[DFT (PBEsol)] CaSnN2 [R-3m]: min. optical phonon freq. at Γ (imag. as negative) = 76.61 cm^-1
[r2SCAN meta-GGA] MgCu2-type ZrW2, under biaxial strain of +1% in the (110) plane: calculated E_gap = 0.00 eV [observed: unstrained ZrW2 (Fd-3m): band gap = 0 eV (a metal, no gap)]
[r2SCAN meta-GGA] K4ZnAs2 [R-3m], P = 1 GPa: cell length a = 5.625 Å, length of lattice vector c = 26.47 Å, density ρ = 2.552 g/cm³, mean nearest-neighbour distance = 2.871 Å, shortest center-to-vertex distance in the K coordination polyhedron = 3.249 Å, longest K bond length in the first coordination shell = 3.933 Å [observed: K4ZnAs2 (R-3m) at ambient pressure: a = 5.753, c = 26.866 Å (293 K, diffraction)]
[DFT (PBEsol)] Nb2ZrTiN4 [P4mm]: min. optical phonon freq. at Γ (imag. as negative) = 98.54 cm^-1
[r2SCAN meta-GGA] Cs2HfI6 [Fm-3m]: average volume per atom = 45.6 Å³/atom [observed: volume = 43.46 Å³/atom (diffraction)]
[DFT (PBEsol)] SrMg2Sb2 [P-3m1]: electron effective mass m* = 0.29 m_e
[DFT (PBEsol)] alpha-LiAlO2: elastic modulus C33 = 258.7 GPa, elastic modulus C44 = 67.45 GPa, Hill-averaged Poisson ratio = 0.205, longitudinal wave speed cL in a polycrystal = 9.315 km s⁻¹, speed of sound (shear waves, polycrystal) = 5.673 km s⁻¹, Debye temperature derived from elastic moduli = 931.0 K [observed: LiAlO2 (phase not stated): Debye temperature = 676 K (calorimetric, low-temperature heat capacity)]
[r2SCAN meta-GGA] ZrC2 [P6/mmm], at the lattice parameters of ZrB2: density of states N(E) averaged over approximately EF ± 0.2 eV = 0.307 states/eV per atom, Fermi-surface average of vF = 8.363 10⁵ m/s, Drude ħω_p (rms average over x, y and z) = 8.014 eV, Drude ħω_p (ab-plane component) = 8.469 eV, ħω_p,c = 7.018 eV, directionally averaged resistivity–mean free path product = 7.284 10⁻¹⁶ Ω m²